Simulation summary

formula & space group & case & method & remark & result & experiment \\
\hline
PbSn3Nb4O12F4 & P1 & - & r2SCAN+rVV10 & - & V/N 14 Å³ per atom & - \\
Cu3 Na1 O12 Re4 & Im-3, No. 204 & - & r²SCAN & - & V/N 10 Å³ per atom & - \\
As4 C12 Cu1 F31 N12 (01-1) & P1, No. 1 & - & r2SCAN+rVV10 & perhaps lowered by a distortion & surface energy 0.2 J/m^2 & - \\
Co10 Mg1 Si5 Zn4 & P4/m, No. 83 & - & r²SCAN & the magnetic order is undecided & magnetic moment 0.0 Bohr magnetons per atom & - \\
RuBO3 & R-3c & - & r²SCAN & - & elastic shear modulus 96 GPa; Young's modulus (Y) 253 GPa & - \\
Heusler Co2NbAl & Fm-3m, No. 225 & - & r²SCAN & - & formation energy from the elements -0.5 eV per atom & - \\
Ge3 Rh1 Sr1 & Cmmm, No. 65 & - & r²SCAN & - & magnetic moment 0.0 Bohr magnetons per atom & - \\
La32 N1 Te23 & I-4, No. 82 & - & r2SCAN+rVV10 & - & V/N 31 Å³ per atom & - \\
Ge2 I2 Te1 & R-3m, No. 166 & H interstitial (H(i)) & r2SCAN+rVV10, against HSE06's band edges & - & E_C − E_D 1.24 eV; acceptor charge transition level referenced to the VBM 0.40 eV; depth of the deepest CTL from the closest band edge 0.40 eV; H⁺ interstitial formation energy at the valence band edge 1.29 eV & - \\
Y4PtS2 & Cmcm & - & r²SCAN & - & V/N 24 Å³ per atom & - \\
Mo1 O40 Po1 Ta7 V7 & Cm, No. 8 & - & r2SCANh & - & V/N 17 Å³ per atom & - \\
C8 Sc3 Zr6 & P-31m, No. 162 & - & r²SCAN & the magnetic order is undecided & magnetic moment 0.1 Bohr magnetons per atom & - \\
Al4 Bi1 Sb3 (116) & I-42m, No. 121 & - & r²SCAN & - & surface energy 0.7 J/m^2 & - \\
As7 Re3 & Im-3m, No. 229 & spin polarization neglected & r2SCAN+rVV10 & - & formation energy from the elements -0.1 eV per atom & As7 Re3 (Im-3m): formation enthalpy -95.395 kJ/mol (single crystal, 298.15 K) \\
Mg45 Nd12 Sc1 & R3m, No. 160 & - & r²SCAN & - & elastic shear modulus 21 GPa; Young's modulus (Y) 54 GPa & - \\
Ge12 Pd3 Zr25 & P-31m, No. 162 & - & r²SCAN & - & density 7.25 g/cm3; ΔE vs. competing phases 29 meV per atom; energy of cohesion 5.81 eV per atom; D(E_F) 0.59 per eV per atom & - \\
half-Heusler TaFeSb & F-43m & (110) surface & RPBE & - & E_ad of H using RPBE -0.89 eV & - \\
Cs1 Sb1 Se2 & P-3m1, No. 164 & - & HSE06 & - & calculated bandgap energy 2.8 eV & - \\
SnGe9 & I-4m2 & - & HSE06 & - & calculated E_g^dir 0.43 eV; calculated energy gap including spin-orbit interaction 0.31 eV & Ge0.9Sn0.1 (alloy, Fd-3m): smallest direct gap 0.53 eV (film, 59 nm, 82 K, photovoltage spectroscopy) \\
Ca3 Ge1 Si1 Sr1 & Pmn21, No. 31 & - & HSE06 & - & V/N 29 Å³ per atom & - \\
Br5 Ir1 Sn1 & P21/c, No. 14 & spin polarization neglected & r²SCAN & - & density 4.86 g/cm3; energy of cohesion 3.04 eV per atom & - \\
Cu4 O12 Si5 & I-4, No. 82 & - & r²SCAN & - & calculated E_g^dir 2.73 eV & - \\
Au1 K2 & P63/mmc, No. 194 & - & r2SCAN+rVV10 & - & magnetic moment 0.0 Bohr magnetons per atom & - \\
Ge2 Mn1 Zr2 (221) & P4/mbm, No. 127 & - & r²SCAN & - & surface energy 1.6 J/m^2 & - \\